Computed values

RuAl2 (Fddd), +3.6% uniaxial strain along [010], other dimensions held by GGA-PBEsol (remark: doubtful: the gap is so narrow that the bands may be crossed or inverted) => calculated bandgap energy 0.06 eV; vs observed: unstrained RuAl2 (Fddd): band gap 0.3 eV (polycrystal, 95% dense, Arrhenius fit of resistivity above 500 K)
BaCu₂SiSe₄ (#23), -0.8% uniaxial strain along [100] by GLLB-SC => calculated bandgap energy 2.34 eV; vs observed: unstrained BaCu2SiSe4 (P3221): band gap 2.62 eV (powder)
PbZrO3 (Amm2) by GGA-PBEsol => calculated bandgap energy 2.61 eV
K5PdAgO2 (P4/mmm), +2% uniaxial strain along [001] by GAM => calculated bandgap energy 0.21 eV
Ta3N5 (Cmcm), +3% uniaxial strain along [001] by mTASK => calculated bandgap energy 1.90 eV
Pd₃Ni₇ (#12) by HSE06 => calculated bandgap energy 0.00 eV
HfO₃ (#63) by HSE06+D3(BJ) => calculated bandgap energy 5.21 eV
USbAsO6, sheet, +3% biaxial strain in its plane by HISS => calculated bandgap energy 4.59 eV